At the DFT-LDA level, monoclinic Ta₅S₈ (C2/m) ((100)-plane biaxial strain: +0.8%) shows a calculated E_gap of 0.00 eV.
At the r²SCAN level, TaP (I41md) (+2% uniaxial strain along [001]) shows a calculated E_gap of 0.00 eV. In experiments on unstrained TaP (I41md), the band gap is 0 eV (metallic, no gap).
At the DFT-LDA level, orthorhombic ordered MoS₀.₅Se₁.₅ (Pmm2) shows a calculated E_gap of 0.83 eV.
According to SOGGA, monoclinic InSbSe₂ (C2/m) has a calculated E_gap of 0.00 eV.
According to OFR2, monoclinic PtTa₂Te₆ (C2/m) (P = 2 GPa) has a calculated E_gap of 0.00 eV.
According to HISS, tetragonal SrCuO₂ (ε_[001] = +0.75%, uniaxial) has a calculated E_gap of 0.00 eV. Measurements on unstrained SrCuO2 (phase not stated) find an optical gap of 1.8 eV (charge-transfer gap).
According to BEEF-vdW, tetragonal YNbGe (I4/mmm) has a calculated E_gap of 0.00 eV.
According to HSE, orthorhombic Pb₂CSn (Ama2) has a calculated E_gap of 0.00 eV.
At the HSE level, rhombohedral Pd₃Sn₄ (R-3m) shows a calculated E_gap of 0.00 eV.
At the HSE level, orthorhombic MgSn₂As₂ (Cmc2₁) (uniaxially strained by +2% along [100], zero transverse strain) shows a calculated E_gap of 0.00 eV.
According to GW (G0W0@r2SCAN), chalcopyrite cadmium silicon diphosphide (ε_[110] = -2.4%, uniaxial) has a calculated E_gap of 2.12 eV. Experiment gives unstrained CdSiP2 (I-42d) a band gap of 2.2 eV.
According to PBE0, triclinic C₃H₅NS₂ (P-1) (P = 1.5 GPa) has a calculated E_gap of 4.51 eV.
At the HSE level, orthorhombic titanium orthosilicate (Pmmm) shows a calculated E_gap of 2.91 eV.
At the HSE level, monoclinic AlGaTa₂O₈ (Cm) shows a calculated E_gap of 5.68 eV.
According to AM05, MnPd2 (Fmmm) has a calculated E_gap of 0.00 eV.
At the HSE level, tetragonal Al₈Ge (I4/mmm) shows a calculated E_gap of 0.00 eV.
According to RS-DDH, tetragonal Sr₄ZnCdSi₄O₂S₁₂ (P-4) (ε_[100] = +1%, uniaxial) has a calculated E_gap of 5.00 eV.
At the HSE06+D3 level, trigonal HfSn₃S₆Se₂ (P3m1) ((10-10)-plane biaxial strain: -3%) shows a calculated E_gap of 0.86 eV.
At the TASK level, cubic La₃Cu₃Sb₄ (I-43d) ((110)-plane biaxial strain: -1.5%) shows a calculated E_gap of 0.57 eV.
According to HSE, rhombohedral InGa₂Al₃Sb₆ (R3) has a calculated E_gap of 0.95 eV.
According to rSCAN, rhombohedral Ca₂Ir₃Sn (R-3m) has a calculated E_gap of 0.00 eV.
At the HSE level, monoclinic La₄Ge₂SSe (P2/m) shows a calculated E_gap of 0.00 eV.
According to GW (G0W0@HSE06), monoclinic SiGe₅O₁₂ (Cm) (P = 1.5 GPa) has a calculated E_gap of 7.18 eV.
According to rMS-RPBEl, tetragonal Ti₃Co₅Al₂ (P4/mmm) has a calculated E_gap of 0.00 eV.
At the r2SCAN0 level, orthorhombic CsO₂Cl (Cmcm) ((100)-plane biaxial strain: -1.5%) shows a calculated E_gap of 5.29 eV.
At the HSE06+D3 level, triclinic C₁₂H₁₀Cl₂HgN₂O₄ (P-1) (-4.5% biaxial strain in (001), no Poisson relaxation) shows a calculated E_gap of 3.48 eV.
At the TPSS level, trigonal HfZr₂SiC₄ (P3m1) (P = 2.5 GPa) shows a calculated E_gap of 0.68 eV.
According to HSE, MoIrCo (P21/m) has a calculated E_gap of 0.00 eV.
At the optPBE-vdW level, tetragonal Hg₂CdSTe₂ (I-4m2) shows a calculated E_gap of 0.00 eV.
At the r²SCAN level, rhombohedral Rh₃PO₇ (R3m) shows a calculated E_gap of 0.00 eV.
At the HSE level, rhombohedral Pt₂NiSi₃ (R3m) ((11-20)-plane biaxial strain: -1%) shows a calculated E_gap of 0.00 eV.
At the WC level, rhombohedral MnH₁₂TeO₉ (R3) (P = 3 GPa) shows a calculated E_gap of 2.47 eV.